DFT (r2SCAN) run on LiCu3TiTe4 in P-43m, no. 215 finished: lattice parameter a = 6.087 angstrom; vs measured: a = 5.983 Å (single crystal, 293 K, single-crystal X-ray diffraction)
DFT (r2SCAN) run on Al2PAs in C222, Sb substituting for As (site 2 of 2), 1 in 18 finished: lattice parameter a = 5.594 angstrom, unit-cell parameter b = 16.77 angstrom, c-axis lattice parameter = 5.585 angstrom, ⟨dNN⟩ (dopant site, 4-fold coordination) = 2.592 angstrom, relative change in volume per atom = 0.714 %